Computed values

| Crystal | Symmetry | Case | Theory | Remark | Result | observed |
|---|---|---|---|---|---|---|
| NaCaPtSn | F-43m | - | r²SCAN | - | calculated density 7.53 g cm⁻³; energy above the convex hull of competing phases 151 meV per atom; cohesive energy Ec 3.63 eV atom⁻¹; electronic density of states at the Fermi level N(EF) 0.52 per eV per atom | - |
| IrB3S3 | R3m, #160 | - | r²SCAN | - | calculated density 6.23 g cm⁻³; cohesive energy Ec 5.29 eV atom⁻¹ | - |
| KCuNb2O6 | C2/m | - | r²SCAN | - | calculated density 4.25 g cm⁻³; energy above the convex hull of competing phases 45 meV per atom; cohesive energy Ec 5.90 eV atom⁻¹ | - |
| US2O9 | P-1, #2 | - | r2SCAN+rVV10 | - | magnetic moment 0.00 μB per atom | - |
| Hg2(SO3)(SO4) | Pm, #6 | - | r²SCAN | - | calculated band gap 1.95 eV | - |
| MoS2: monolayer MoS2 with 3 O added, structure 9cad2b | - | - | Our DFT code (PBEsol) | - | relative energy (starting structure = 0) -4.28 eV | - |
| SiC: 4H-SiC with 2 C added, structure 8e007b | - | - | Our DFT code (PBEsol) | - | relative energy (starting structure = 0) -0.20 eV | - |
| Li3Bi5I12 | R3 | - | HSE | - | calculated min. direct gap 2.53 eV | - |
| Se incorporated into Al27Ga21N48 | - | - | VASP (PBEsol, Makov-Payne) | - | (+/−) CTL depth -0.573 eV; optical ionisation energy 0.0521 eV | - |
| K3W2Co4As6 | I-4m2 | - | r²SCAN | - | magnetic moment 0.00 μB per atom | - |
| SrEuO2 | R-3m, #166 | - | r²SCAN | - | E_form -2.98 eV atom⁻¹ | - |
| Mg3Zn4Ge4TeO18 | P3 | - | HSE | - | calculated band gap 4.53 eV | - |
| Os2ZrAl | Fm-3m, #225 | - | r²SCAN | - | magnetic moment 0.00 μB per atom | - |
| IrB | P63/mmc, #194 | - | GGA-PBE | - | calculated density 15.96 g cm⁻³; cohesive energy Ec 6.99 eV atom⁻¹; electronic density of states at the Fermi level N(EF) 0.14 per eV per atom | - |
| rhombohedral LaAlO3 | - | gap: HSE06, wavelength: 589, thickness: 500 | an independent-particle absorption spectrum (r2SCAN, shifted to HSE06's gap) | - | calculated optical absorption edge minus bandgap 0.50 eV; polarization anisotropy of the absorption onset 0.13 eV; α at λ = 589 nm 0.00 per μm; photovoltaic efficiency limit for an absorber thickness of 500 nm 0.0 %; RI at 589 nm 2.05; optical anisotropy Δn (589 nm) 0.012 | refractive index 2 (single crystal, at 611 nm) |
| lone Ti in HfO2 at Δμ(O) = −3 eV | - | - | VASP (HSE06 single points, Freysoldt) | - | optical ionisation energy of the first captured electron 2.69 eV; binding energy 0.000 eV | - |
| 10 µm of 2H-AlGaN2, doped to 2.3e16 cm⁻³ | - | - | Golden-rule ionisation rates on PBE orbitals with energies corrected to HSE06 | - | minimum hole energy for impact ionisation 5.57 eV | - |
| Zr3Nb2GaSi3 | P63/mcm | - | r²SCAN | - | E_form -0.77 eV atom⁻¹ | - |
| 3C-SiC(111) Si face with a mixed CN/Sb (2:1) termination at a strain of +2.5% | - | - | VASP (PBE) | - | grafting reaction energy 0.324 eV per site; ionization potential 8.91 eV; electron affinity χs 7.70 eV | - |
| AlIn3Sb4 strained by +1% | - | - | GGA-PBEsol | - | excess energy over the binary phases 4.7 meV per atom | - |
| TiPt | Cmcm, #63 | - | GGA-PBE | - | calculated density 12.54 g cm⁻³; cohesive energy Ec 6.32 eV atom⁻¹; electronic density of states at the Fermi level N(EF) 0.86 per eV per atom | - |
| AlB | Cmcm, #63 | - | r²SCAN | - | E_form 0.14 eV atom⁻¹ | - |
| Th2N2Te | I4/mmm, #139 | (001)-oriented surface | r2SCAN+rVV10 | - | surface energy per unit area 0.92 J/m2 | - |
| Ag2ZrI6 | R-3, #148 | - | r2SCAN+rVV10 | - | V/N 35.0 Å³ per atom | - |
| Lu3AcIr4 | P4/mmm | - | r²SCAN | - | V/N 20.1 Å³ per atom | - |
| sodium-doped ZnTe with a dopant concentration of 10^16 cm⁻³, annealed at 500 °C after growth at 1000 °C, an anion share of 1 and a hydrogen partial pressure of 10^−1 bar | - | - | VASP (PBEsol) | - | log10 of the hole concentration in cm⁻³ 19.50; acceptor ionization energy EA 0.0447 eV | - |
| CsAs4O6Cl | P6/mmm, #191 | - | HSE06+D3 | - | V/N 18.6 Å³ per atom | - |
| CaNi2 | P6/mmm | - | r²SCAN | - | calculated density 4.92 g cm⁻³; energy above the convex hull of competing phases 112 meV per atom; cohesive energy Ec 3.81 eV atom⁻¹; electronic density of states at the Fermi level N(EF) 0.74 per eV per atom | - |
| WS2: monolayer WS2 with 3 S removed, structure 645b14 | - | - | r²SCAN | - | relative energy (starting structure = 0) -0.41 eV | - |
| rock-salt AgF | Fm-3m | - | r²SCAN | - | V/N 14.9 Å³ per atom | volume 14.89 Å³/atom (diffraction) |
| Tl2CuAlF6 | Fm-3m | - | r²SCAN | - | E_form -2.54 eV atom⁻¹ | - |
| Y2HgSe4 | P-3m1, #164 | (01-12)-oriented surface | r2SCAN+rVV10 | perhaps lowered by a distortion | surface energy per unit area 0.50 J/m2 | - |